Ni3Bi in Pm-3m; DFT-PBEsol; calculated band gap E_g: 0.0 eV
orthorhombic Pb4Cd2Se3S3 in Pmmm, (1+1) SL; PET-OMAD-S (machine-learned potential); bulk modulus B: 58 GPa
orthorhombic Fe6AlGa in Pmmm, (3+3) SL; TASK; calculated band gap E_g: 0.0 eV
CdHgC2N4 in R-3m, 1 + 1 superlattice; MS-PBEl; electron band mass: 0.62 m₀
orthorhombic Ni2BC in Amm2, (3+3) SL; DFT-r2SCAN; average nearest-neighbor distance around C (CN = 2): 1.498 Å
rhombohedral TaSeS in R3m, (4+4) SL; SCAN+rVV10; volume: 21 Å3/atom
trigonal AgAlS2 in P3m1; DFT-HSE06; calculated band gap E_g: 2.8 eV; vs experiment: AgAlS2 (I-42d): band gap = 3.13 eV (single crystal, room-temperature gap)
tetragonal AgGaS2; PBE0; calculated band gap E_g: 2.7 eV; vs experiment: band gap = 2.7 eV (chalcopyrite, 298 K)
orthorhombic YLuGe2 in Pbcm, (2+2) SL; N12; formation energy per atom: -0.9 eV atom⁻¹
InGa3N2As2 in P-4m2; DFT-r2SCAN; formation energy per atom: -0.2 eV atom⁻¹
rhombohedral In2AlGaSe6 in R3m, (1+1) SL; DFT (LDA); electron band mass: 0.10 m₀
monoclinic HfTiZnN in P2/c, (2+2) SL; DFT-r2SCAN; calculated density: 9.005 g cm⁻³; avg. NN distance r_NN: 2.266 Å; a-axis length: 6.969 Å; b: 6.249 Å; c: 5.379 Å; lattice angle β of the conventional cell: 105.7 degrees